Computed values

ordered Sn0.25Si0.25Ge0.5 (P-4m2, tetragonal), (001) plane strained biaxially by +2% | GFN1-xTB (tight binding) | energy relative to the unstrained cell 5.088 meV/atom | mean in-plane stress, positive in tension 1.628 GPa
ScCoH2 (Pmmm, orthorhombic) | PET-OMat-S (machine-learned potential) | volume 9 Å³ per atom
C15 LaNi2, (111) plane strained biaxially by +1.5% | DFT-LDA | density of states within about 0.2 eV of the Fermi level 0.576 states/eV per atom
W2MoSi4Ge2 (C2, monoclinic), (001) plane strained biaxially by -3.6% | GGA-PBE | energy relative to the unstrained cell 47.46 meV/atom | mean in-plane stress, positive in tension -15.98 GPa
PbSi3CGe3 (R3m, rhombohedral) | GFN1-xTB (tight binding) | density of states within about 0.2 eV of the Fermi level 0.221 states/eV per atom
InGaS2 (P3m1) | r2SCAN+D3(BJ) | volume 24 Å³ per atom
Hf3WCN3 (P4mm) | PET-OMAD-S (machine-learned potential) | elastic constant C44 94.42 GPa | Poisson's ratio (Hill average) 0.282 | longitudinal speed of sound in a polycrystal 5.621 km/s | transverse speed of sound in a polycrystal 3.097 km/s | elastic Debye temperature 459.0 K
Sb2AlAs3 (P3m1, trigonal) | GGA-PBE | formation energy 0.0 eV per atom
Li5FBr4 (I4/mmm, tetragonal) | SevenNet-0 (machine-learned potential) | lowest optical phonon at the zone centre (negative if imaginary) -238.2 cm⁻¹
Ga4P2AsSb (R3m) | GGA-PBE | lattice constant a 4.063 Å | lattice constant c 39.91 Å | density 4.693 g/cm³ | mean distance to the nearest neighbour 2.439 Å
2H-AgCoO2 (P63/mmc, hexagonal), (0001) plane strained biaxially by +2.25% | GGA-PBEsol | computed band gap 0.2 eV
wurtzite InSb (P63mc), -0.5% biaxial strain in the (11-20) plane | GGA-PBE | volume 36 Å³ per atom; vs measured: unstrained InSb (F-43m): volume 33.98 Å³/atom (diffraction)
TaMo2ReS8 (P2/m, monoclinic), under 3 GPa pressure | r2SCAN+D3(BJ) | computed band gap 0.0 eV
BaCuB2O5 (C2, monoclinic), (001) plane strained biaxially by +3% | PET-OMat-S (machine-learned potential) | volume 14 Å³ per atom; vs measured: unstrained BaCuB2O5 (C2): volume 13.04 Å³/atom (diffraction)
Cd2ZnS3 (P3m1, trigonal) | MS2 (remark: doubtful: it includes the strain energy of another functional's geometry) | formation energy -0.7 eV per atom
Ba3TaTi2O9 (P4/mmm, tetragonal), +3% axial strain along [110] at fixed cross-section | GGA-PBE (remark: doubtful) | density of states within about 0.4 eV of the Fermi level 0.204 states/eV per atom
YGa2 (P6/mmm, hexagonal), -3% uniaxial deformation along [0001] | r²SCAN | lattice constant c 4.017 Å | density 6.214 g/cm³ | mean distance to the nearest neighbour 2.660 Å; vs measured: unstrained YGa2 (P6/mmm): a = 4.2, c = 4.1 Å
HfZrNbN3 (I4mm, tetragonal), (001) plane strained biaxially by +1% | GGA-PBEsol | lattice constant a 3.193 Å | lattice constant c 13.43 Å | density 9.810 g/cm³ | mean distance to the nearest neighbour 2.208 Å | shortest distance from Zr to its first shell of neighbours 2.184 Å | longest distance from Zr to its first shell of neighbours 2.322 Å
Ga2AlP2As (P3m1, trigonal) | GFN1-xTB (tight binding) | shear modulus (Hill average) 32.10 GPa | Young's modulus (Hill average) 81.77 GPa | elastic constant C11 109.6 GPa | elastic constant C12 41.84 GPa | elastic constant C13 30.69 GPa | elastic constant C33 116.8 GPa
CoNi4Si10 (Immm, orthorhombic) | WC (remark: doubtful: the average over energy may be far from the value at the Fermi level itself, and can even change the other way) | density of states within about 0.4 eV of the Fermi level 0.219 states/eV per atom
L11 NiCu, (0001) plane strained biaxially by -1% | GGA-PBEsol | volume 11 Å³ per atom
MnPt2Pd9 (P-3m1, trigonal) | SevenNet-l3i5 (machine-learned potential) | shear modulus (Hill average) 59.29 GPa | Young's modulus (Hill average) 159.7 GPa | elastic constant C11 281.9 GPa | elastic constant C12 137.4 GPa | elastic constant C13 110.0 GPa | elastic constant C33 281.1 GPa
ordered PbZnTe0.5Se1.5 (Fmm2, orthorhombic) | PET-OMat-S (machine-learned potential) | formation energy -0.4 eV per atom
SnSi2Ge3 (Imm2, orthorhombic), (001) plane strained biaxially by -1.2% | GGA-PBE | energy relative to the unstrained cell 2.770 meV/atom | mean in-plane stress, positive in tension -1.489 GPa